First-principles data

r²SCAN run on NaBiS2 (sodium bismuth disulfide) (space group R-3m, rhombohedral) finished: average volume per atom = 24 Å3/atom
r2SCAN+D3(BJ)-ATM+SOC run on YSc3In2N6 (space group P3m1), +4.5% biaxial strain in the (10-10) plane finished: average volume per atom = 13 Å3/atom
mBEEF run on Pb2CdS2Se (space group Cm, monoclinic), +1% biaxial strain in the (001) plane finished: average volume per atom = 29 Å3/atom
vdW-DF-cx run on Ti5Al (space group Cmmm, orthorhombic) finished: average volume per atom = 17 Å3/atom
rVV10 run on rock-salt hafnium monocarbide (space group Fm-3m, cubic), +0.5% uniaxial strain along [110] finished: average volume per atom = 13 Å3/atom
r2SCAN+rVV10 run on ZnMoS4 (space group P2/c, monoclinic) finished: average volume per atom = 20 Å3/atom
PET-MAD-S 1.6+D3(BJ) (machine-learned potential) run on ordered GaSb0.375As0.625 (space group I-4m2, tetragonal) finished: average volume per atom = 25 Å3/atom
GGA-PBEsol run on CuBC4N4 (space group P-43m), -1.2% biaxial strain in the (111) plane finished: average volume per atom = 15 Å3/atom
HSE06 run on InAl5Sb6 (space group C222, orthorhombic) finished: average volume per atom = 30 Å3/atom
r2SCAN+D3(BJ)-ATM run on AuAlSe2 (space group I-42d, tetragonal) finished: average volume per atom = 24 Å3/atom
PET-OMat-S (machine-learned potential) run on In2Ga3BP6 (space group Pmm2, orthorhombic) finished: average volume per atom = 21 Å3/atom
PET-OMat-S+D3(BJ) (machine-learned potential) run on cubic boron monoarsenide (space group F-43m, cubic) finished: average volume per atom = 14 Å3/atom [experiment: volume = 13.63 Å³/atom (diffraction)]
MACE-MPA-0 (machine-learned potential) run on Co4NiAu (space group P4/mmm, tetragonal) finished: average volume per atom = 12 Å3/atom
PET-OMat-S (machine-learned potential) run on Mg2ZnO3 (space group P3m1), at 6 GPa finished: average volume per atom = 12 Å3/atom
GGA-PBEsol run on TaRh (space group P4/mmm, tetragonal) finished: average volume per atom = 15 Å3/atom
r²SCAN run on Y3Ga2InN6 (space group C2/m, monoclinic) finished: average volume per atom = 13 Å3/atom
GGA-PBEsol run on HfTiZrNi4Sb4 (space group I-4, tetragonal) finished: average volume per atom = 19 Å3/atom
r²SCAN run on β-hafnium molybdate (space group C2/c, monoclinic), -1% biaxial strain in the (001) plane finished: average volume per atom = 13 Å3/atom
r²SCAN run on BaRh2P2 (space group I4/mmm, tetragonal) finished: average volume per atom = 20 Å3/atom
r²SCAN run on MgZnSSe (space group P6_3mc, hexagonal), at 1 GPa finished: average volume per atom = 22 Å3/atom
GGA-PBEsol run on LaYCo (space group Immm, orthorhombic) finished: average volume per atom = 25 Å3/atom
GGA-PBEsol run on Rh6CuNiAl4 (space group I4/mmm, tetragonal) finished: average volume per atom = 13 Å3/atom
rVV10 run on GeTe (space group Cmcm) finished: average volume per atom = 32 Å3/atom [experiment: GeTe (Fm-3m): volume = 27.27 Å³/atom (diffraction)]
r²SCAN run on V3Mo2 (space group I4/mmm) finished: average volume per atom = 14 Å3/atom
GGA-PBEsol run on AlNbO4 (space group F-43m), at 6 GPa finished: average volume per atom = 22 Å3/atom
SCAN+rVV10 run on Ti4AlGe (space group I422, tetragonal) finished: average volume per atom = 16 Å3/atom
GGA-PBEsol run on Co3NiSi4 (space group R3, rhombohedral) finished: average volume per atom = 11 Å3/atom
PET-MAD-S 1.6 (machine-learned potential) run on KLaSrF6 (space group P3) (remark: doubtful) finished: average volume per atom = 15 Å3/atom
rVV10 run on NBrCl (space group P-1), +1.6% biaxial strain in the (100) plane finished: average volume per atom = 27 Å3/atom
HISS+SOC run on In2GaAl3As4Sb2 (space group Cm, monoclinic) finished: average volume per atom = 26 Å3/atom
PBEsol+D3 run on chalcopyrite CuBSe2, -1.5% uniaxial strain along [001] finished: average volume per atom = 16 Å3/atom
HSE06 run on Ta2RuN (space group P-6m2, hexagonal) finished: average volume per atom = 13 Å3/atom